Simulation summary

hexagonal close-packed Zr by rSCAN -> V/N 23 Å³ per atom; vs experiment: volume = 23.28 Å³/atom (diffraction)
RuO2 [P42/mnm] by PET-OMat-S (machine-learned potential) -> V/N 11 Å³ per atom; vs experiment: volume = 10.46 Å³/atom (diffraction)
Ga2AlNBi2 [I-4m2] by DFT (PBE) -> V/N 25 Å³ per atom
Sc2Cr3Co9As7 [P-6] by DFT (PBE) -> V/N 14 Å³ per atom
sodium iridium oxide Na4IrO4 [No. 87] by SevenNet-0 (machine-learned potential) -> V/N 14 Å³ per atom
GdPd [Cmcm], -1% uniaxial strain along [010] by PET-OMat-S (machine-learned potential) -> V/N 23 Å³ per atom; vs experiment: unstrained GdPd (Cmcm): volume = 22.41 Å³/atom (diffraction)
lithium tantalum niobium oxide Li2TaNbO6 [No. 146], -0.8% uniaxial strain parallel to [11-20] by DFT (PBEsol) -> V/N 10 Å³ per atom
indium aluminum antimonide In2Al3Sb5 [No. 160] by PET-OMat-S (machine-learned potential) -> V/N 33 Å³ per atom
B4PSb3 [No. 8] by PET-OMAD-S (machine-learned potential) -> V/N 16 Å³ per atom
Mg3Zn2Cd3Se8 [Pm] by PET-OMat-S (machine-learned potential) -> V/N 27 Å³ per atom
indium phosphide InP [No. 166], under 12 GPa by GFN1-xTB (tight binding) -> V/N 24 Å³ per atom; vs experiment: InP (F-43m) at ambient pressure: volume = 25.03 Å³/atom (diffraction)
intermetallic Ho4Co3Ga16 [No. 123] by DFT (PBE) -> V/N 17 Å³ per atom